Computed values

## ZnIr4Sc3 in P4/mmm, #123, (0 0 1) facet
DFT-LDA results
surface energy: 2.5 J/m²

## beta-gallium(II) sulfide
G0W0 from r²SCAN, before the exciton results
theoretical band gap by G0W0, before the exciton: 2.81 eV

## ordered Hg0.4Cd0.4Zn0.2Te in C2, #5
r2SCAN meta-GGA results
energy of formation: -0.4 eV per atom

## NbCuK2S4 in Fddd, #70
r2SCAN meta-GGA results
static permittivity that screens a point charge: 8.0

## potassium diuranate in P2_1/c, #14
r2SCAN meta-GGA results
swelling on filling with Li: 3.7 %
mean voltage on filling with Li: 1.67 V
mean binding energy of Li in the voids: 1.67 eV
Li atoms taken up per formula unit: 2
energy above rivals once filled with Li: 61 meV per atom

## AlCu2Sc in Fm-3m, #225
r2SCAN meta-GGA results
density: 5.66 g/cm³
cohesive energy: 4.29 eV/atom
states at Fermi level: 0.365 per eV per atom

## lanthanum oxytelluride in I4/mmm, #139
r2SCAN meta-GGA results
volume: 22 Å³ per atom
measured: volume 22.26 Å³/atom (diffraction)

## FeZrP in Pnma, #62
r2SCAN meta-GGA results
elongation of the equilibrium shape: 1.03
flatness of the equilibrium shape: 1.01
share of the equilibrium shape on its main form of face: 36.7 %
mean surface energy of the equilibrium shape: 1.77 J/m²
formation energy of a 5 nm particle: -0.808 eV per atom
sphericity of the equilibrium shape: 0.93

## Al5Sr4Na3 in P6_3/mmc, #194
r²SCAN+rVV10 results
net moment: 0.0 μB per atom

## Ga3CuHf3 in Cmcm, #63, (1 1 3) facet
r2SCAN meta-GGA results
surface energy: 1.7 J/m²

## Li6Ba2Mg in C2/m
r²SCAN+rVV10 results
density: 2.03 g/cm³
energy above competing phases: 26 meV/atom
cohesive energy: 1.77 eV/atom
states at Fermi level: 0.55 per eV per atom

## hcp yttrium, (0001) facet
r2SCAN meta-GGA results
remark: on (0001)
barrier to splitting gaseous N2 in r2SCAN: 0.00 eV
energy of N2's fragments side by side in r2SCAN: -6.38 eV